## FeNa2Cl4 (Pbam, no. 55)
HSE results
calculated band gap: 4.07 eV

## Au4PdHf (C2/m, no. 12)
r²SCAN results
calculated band gap: 0.00 eV

## YSbSe (I4/mmm, no. 139)
HSE results
calculated band gap: 0.00 eV

## C8H28Cu2N12O6S6 (P-1, no. 2)
HSE results
calculated band gap: 3.29 eV

## SnPtHoLi (F-43m, no. 216)
r²SCAN results
remark: 4f levels left out
calculated band gap: 0.87 eV

## RuCu2TlCl8 (P-1, no. 2)
HSE results
calculated band gap: 0.72 eV

## CaMg2F6 (C2/m)
HSE results
calculated band gap: 9.35 eV

## PaPb2Na3Te6 (C2/m, no. 12)
HSE results
calculated band gap: 1.78 eV

## NaScCl4 (C2/c)
HSE results
calculated band gap: 5.04 eV

## AuGaS2 (R-3m)
HSE results
calculated band gap: 1.52 eV

## cubic perovskite PbBaO3
HSE results
calculated band gap: 0.00 eV

## ScTm2Na3Te6 (C2/m, no. 12)
r2SCAN+rVV10 results
remark: 4f levels left out
calculated band gap: 1.26 eV

## Au2KCsTe2 (P-3m1, no. 164)
HSE results
calculated band gap: 0.07 eV

## C15H15F3O (P21, no. 4)
HSE results
calculated band gap: 4.64 eV

## NbCuO3 (Pnma, no. 62)
HSE results
calculated band gap: 1.42 eV
experiment: NbCuO3 (C2/m): band gap 2.0 eV

## Fe3SrBa4O12 (Im-3m, no. 229)
HSE results
calculated band gap: 0.00 eV

## Cu4O9P2 (P-1, no. 2)
HSE results
calculated band gap: 3.84 eV

## K3Ce3MgSe8 (R-3m)
r2SCAN+rVV10 results
calculated band gap: 0.00 eV

## CoRuIr2 (I4/mmm)
r²SCAN results
calculated band gap: 0.00 eV

## RbTlMgCl4 (P21/m)
HSE results
calculated band gap: 4.85 eV

## MgNa6Br6Cl2 (Fm-3m, no. 225)
HSE results
calculated band gap: 5.78 eV

## HfCe2GeN5 (Cmc21, no. 36)
HSE results
calculated band gap: 0.00 eV

## C2H6TeI2 (C2/c, no. 15)
HSE results
calculated band gap: 2.23 eV

## UCuBr6 (C2, no. 5)
HSE results
calculated band gap: 1.84 eV

## WFe2Sr3O9 (C2/m, no. 12)
HSE results
calculated band gap: 2.80 eV

## TiCu2S3 (C2/m, no. 12)
HSE results
calculated band gap: 1.03 eV

## NiLa2Ge2 (C2/m, no. 12)
HSE results
calculated band gap: 0.00 eV

## GaTeI (Pmn21)
HSE results
calculated band gap: 2.27 eV

## Mg2FeRh4Ge (P4/mmm)
HSE results
calculated band gap: 0.00 eV

## alpha-Hf2O9P2
HSE results
calculated band gap: 6.78 eV

## Au5Ge2Te7 (C2, no. 5)
r2SCAN+rVV10 results
calculated band gap: 0.00 eV

## SnPdCe (Pnma, no. 62)
HSE results
calculated band gap: 0.00 eV